DFT results

Task: estimate the MACE-MPA-0 (machine-learned potential) result for Pb7SnS8 (Fm-3m, #225) (remark: without LO-TO splitting).
Answer: highest Γ-point phonon frequency 223 cm-1

Task: estimate the r2SCAN result for InN (P4_2/mnm, #136) ((001) in-plane biaxial strain of -1.5%).
Answer: atomic volume 16.1 Å^3/atom
When unstrained InN (P63mc) is measured, the volume is 15.39 Å³/atom (diffraction).

Task: estimate the PBEsol result for MgFeCl6 (R-3) (spins alternating (10-10) planes).
Answer: density of states N(E) averaged over approximately E_F ± 0.4 eV 0.506 states/eV per atom, maximum spin magnetic moment on a single atom 1.650 Bohr magnetons and ΔE relative to the FM-initialized calculation 15.34 meV per Fe atom

Q: What does PET-MAD-S 1.6 (machine-learned potential) give for PoCl2 (P4/mmm, #123) (starting from the P4/mmm structure)?
A: The softest optical mode frequency at q = 0 (negative if unstable) is 73.20 cm-1.